Q: What does DFT (PBEsol) give for tetragonal TiNb3CN3 [P4/mmm] (+1% biaxial strain in the (001) plane) (remark: doubtful: the k-mesh, or the interpolation on it, may be too coarse)?
A: The electronic density of states near the Fermi level (within about 0.2 eV) is 0.494 states/eV per atom.

Q: What does PBE+D3(BJ) give for trigonal Tl2Ga2SSe3 [P3m1]?
A: The enthalpy of formation is -0.35 eV atom⁻¹.

Experimentally, BiNbO4 (P-1) has a volume of 13.55 Å³/atom (diffraction).
Q: What does DFT (PBEsol) give for BiNbO4 [Cmmm]?
A: The mean atomic volume is 14.0 Å³/atom.

As measured, BaSnO3 (Pm-3m) has a band gap of 2.95 eV (cubic perovskite, single crystal, optical transmission).
Task: estimate the HSE06@PBE result for cubic BaSnO3 [Pm-3m].
Answer: theoretical band gap Eg 2.00 eV

Task: estimate the MACE-MPA-0 (machine-learned potential) result for WP [P63/mmc].
Answer: E − E(WC-type) -5.97 meV/atom

Task: estimate the DFT (PBEsol) result for Ba3C [P63/mcm] (on the lattice of Ba3N).
Answer: mean nearest-neighbour distance 2.710 Å and mean distance between the carbon site and the 6 closest atoms 2.710 Å

Task: estimate the DFT (PBE) result for trigonal CdZnSeTe [P3m1] (+2.4% uniaxial strain along [11-20]).
Answer: lowest zone-centre optic mode frequency (negative when imaginary) 32.73 cm⁻¹

Task: estimate the HSEsol result for tetragonal RbCuTiN2 [P-4m2].
Answer: theoretical Eg^dir 2.268 eV

Q: What does PBE+D3(BJ) give for a sheet of Bi2Te3?
A: The ionization energy is 5.38 eV.

Task: estimate the MACE-MPA-0 (machine-learned potential) result for trigonal Hg6S4SeTe [P3m1].
Answer: elastic modulus C44 11.23 GPa

Q: What does DFT (PBEsol) give for orthorhombic LuVHg [Fmm2]?
A: The mean atomic volume is 20.3 Å³/atom.

Experimentally, unstrained SiC (3C, F-43m) has a smallest direct gap of 6.0 eV (298 K).
Task: estimate the hybrid DFT (HSE06) result for 8H-SiC (-1.5% uniaxial strain along [11-20]).
Answer: theoretical Eg^dir 3.786 eV